Computed values

GaNbO<sub>4</sub> in C2/m | r2SCAN with the gap of HSE06, with independent particles | thin-film extinction coefficient (k) at λ = 193 nm: 0.97 | real part of the film's complex refractive index at 193 nm: 2.81
Ag<sub>3</sub>Ir<sub>5</sub>S<sub>9</sub> in C2/m | HSE06 | theoretical VBM–CBM gap: 1.76 eV
Ba<sub>4</sub>Pb<sub>3</sub>Ti<sub>4</sub>Nb<sub>4</sub>O<sub>24</sub> in R-3m | r²SCAN | formation energy per atom: -2.92 eV/atom
PbHf<sub>3</sub>O<sub>8</sub> in P2 | G0W0 with spin-orbit coupling | theoretical VBM–CBM gap: 4.41 eV
TaON in Pca21 | HSE06 | theoretical VBM–CBM gap: 2.92 eV; vs experiment: TaON (P21/c): band gap 2.5 eV
orthorhombic perovskite AgNbO<sub>3</sub> in Pbcm | r2SCAN+rVV10 | V/N: 12.1 A^3/atom; vs experiment: volume 12.15 Å³/atom (292 K, diffraction)
TlPbTa2O5F3 in P21/c | r²SCAN | ρ<sub>calc</sub>: 8.27 g/cm³ | energy above the convex hull of competing phases: 65 meV per atom | cohesive energy per atom: 5.83 eV/atom
Zr2V2C3 in C2/m | r²SCAN | net magnetic moment μ: 0.00 μ_B/atom
AgCuWTe<sub>4</sub> in I222 | r²SCAN | G-modulus: 11 GPa | E-modulus: 28 GPa
ErIrBe4 in No. 216, temperature: 300 | Boltzmann equation in r2SCAN | lattice thermal conductivity (κ<sub>xx</sub> + κ<sub>yy</sub> + κ<sub>zz</sub>)/3 at 300 K in r2SCAN: 4.6 W m-1 K-1 | r2SCAN BTE phonon thermal conductivity κ<sub>ph</sub> in the direction of poorest heat conduction at 300 K: 4.63 W m-1 K-1 | lattice thermal conductivity anisotropy ratio κ<sub>max</sub>/κ<sub>min</sub> at 300 K (BTE, r2SCAN): 1.00 | mean relative phonon linewidth at 300 K (BTE, r2SCAN): 1.31 % | relative coherence contribution to the lattice thermal conductivity at 300 K (BTE, r2SCAN): 4.10 %
WSi<sub>2</sub> in Fddd | Boltzmann transport with scattering in proportion to the density of states (r2SCAN's bands fitted to HSE06's, with spin-orbit coupling) | Seebeck coefficient S at 600 K and zero doping for a scattering rate proportional to the density of states: 13 μV/K | Seebeck coefficient α with DOS-proportional scattering at an n-type carrier density of 10²⁰ cm⁻³ and 600 K: -3 μV/K | p-type Seebeck coefficient S (10²⁰ cm⁻³, 600 K, DOS-proportional scattering): 22 μV/K
Sc<sub>3</sub>Pd<sub>2</sub>Au<sub>4</sub>(110) slab in I4/mmm | r²SCAN | E<sub>vac</sub> − E<sub>F</sub>: 4.03 eV
BeSnP2 in P-4m2 | HSE06 | theoretical minimum direct band gap: 2.03 eV
Cd<sub>4</sub>Mn<sub>8</sub>Se<sub>3</sub>S<sub>9</sub> in P-4m2 | r²SCAN | ρ<sub>calc</sub>: 4.18 g/cm³ | energy above the convex hull of competing phases: 16 meV per atom | cohesive energy per atom: 3.66 eV/atom
CoNiGe<sub>4</sub> in P4/mmm | r²SCAN | net magnetic moment μ: 0.00 μ_B/atom
BeGaAsTe in Pmn2<sub>1</sub> | r2SCAN, of the electrons alone, at long wavelengths | birefringence magnitude: 0.095 | RI: 2.974
Fe<sub>3</sub>CoSi<sub>4</sub>(10-11) slab in P3<sub>1</sub> | r²SCAN | specific surface energy: 2.11 J m-2
Mo2P in P21/m, (011) surface | r²SCAN | E<sub>vac</sub> − E<sub>F</sub>: 4.05 eV
Ca<sub>2</sub>FeTaO<sub>6</sub> in R3 | r2SCAN+U+rVV10 | net magnetic moment μ: 0.00 μ_B/atom
TeO<sub>2</sub> in I4<sub>1</sub>md | HSE06 | V/N: 17.6 A^3/atom; vs experiment: TeO2 (P41212): volume 14.70 Å³/atom (diffraction)
LaB<sub>2</sub>C<sub>2</sub> in P4/mbm | r2SCAN, from the optical spectrum | intraband plasma frequency: 4.70 eV
HfTiSn<sub>2</sub>O<sub>6</sub> in R3m | r²SCAN | G-modulus: 45 GPa | E-modulus: 122 GPa
Cs<sub>2</sub>Rb<sub>3</sub>KTa<sub>2</sub>O<sub>8</sub> in R3 | PBE0, of the electrons alone, at long wavelengths | RI: 1.567 | birefringence magnitude: 0.013
MgTi<sub>3</sub>N<sub>4</sub> in Cmmm | r2SCAN, from the Fermi surface | ⟨ω<sub>p</sub>⟩: 4.98 eV